First-principles data

| compound | space group | system | theory | volume [Å³/atom] | observed |
|---|---|---|---|---|---|
| KNbS3 | Amm2 | -2.4% uniaxial strain along [001] | PET-OMAD-S (machine-learned potential) | 23 | - |
| CrAs2Se6 | R3 | - | r2SCAN+rVV10 | 26 | - |
| BiCu2CeO2Se2 | P4mm | - | MACE-MPA-0 (machine-learned potential) | 18 | - |
| cubic NaLaRuH<sub>6</sub> | F-43m | - | SevenNet-0 (machine-learned potential) | 11 | - |
| orthorhombic C<sub>4</sub>H<sub>6</sub>N<sub>2</sub>S<sub>2</sub>Si | Pmmn | - | HSE06+D3 | 14 | - |
| rhombohedral AuSn<sub>4</sub>Sb | R-3m | - | r2SCAN meta-GGA | 28 | - |
| tetragonal Sn<sub>3</sub>SeTe<sub>2</sub> | I4/mmm | - | r2SCAN meta-GGA | 31 | - |
| trigonal ordered W<sub>0.25</sub>Mo<sub>0.75</sub>SSe<sub>0.5</sub>Te<sub>0.5</sub> | P3m1 | P3m1 order with 4% unlike pairs | rev-vdW-DF2 | 20 | - |
| CdGeGa2O5 | P3m1 | - | r2SCAN+rVV10 | 12 | - |
| NiAs-type NbS | - | - | r2SCAN+rVV10 | 15 | volume 15.42 Å³/atom (diffraction) |
| rhombohedral ordered Cd<sub>0.2</sub>Hg<sub>0.4</sub>Zn<sub>0.4</sub>Se | R3m | - | r2SCAN+D3(BJ) | 26 | - |
| tetragonal SrRh<sub>2</sub>SiGe | I4mm | - | MACE-MPA-0 (machine-learned potential) | 19 | - |
| ScAgSe2 | P-3m1 | - | DFT (PBEsol) | 21 | - |
| L12-ordered Fe<sub>3</sub>Pt | - | spins parallel | BEEF-vdW | 13 | Fe3Pt (Pm-3m): volume 12.97 Å³/atom (diffraction) |
| tetragonal ordered Hf<sub>0.5</sub>Zr<sub>0.5</sub>In<sub>3</sub> | P4/nmm | - | r2SCAN meta-GGA | 22 | - |
| AgCu2 | Cmcm | - | EAM (force field) | 14 | - |
| rhombohedral CdIn<sub>4</sub>Sb<sub>4</sub>Se | R3m | - | r2SCAN meta-GGA | 34 | - |
| trigonal Hf<sub>7</sub>W<sub>6</sub>O<sub>30</sub> | P3 | - | r2SCAN meta-GGA | 14 | - |
| 2H-SiC | P63mc | started as wurtzite | non-SCC DFTB (tight binding) | 11 | volume 10.34 Å³/atom (diffraction) |
| tetragonal Ta<sub>2</sub>W<sub>3</sub> | I4/mmm | - | HSE06 hybrid DFT | 17 | - |
| TiNbV2N4 | P4/mmm | - | r2SCAN meta-GGA | 9 | - |
| triclinic ZnCdMnNbO<sub>6</sub> | P1 | spins alternating (001) planes | r2SCAN meta-GGA | 11 | - |
| InGaAs2 | R-3m | -0.75% biaxial strain in the (11-20) plane | DFT (PBEsol) | 20 | - |
| rhombohedral CrNbO<sub>3</sub> | R-3c | - | PET-OMat-S (machine-learned potential) | 12 | - |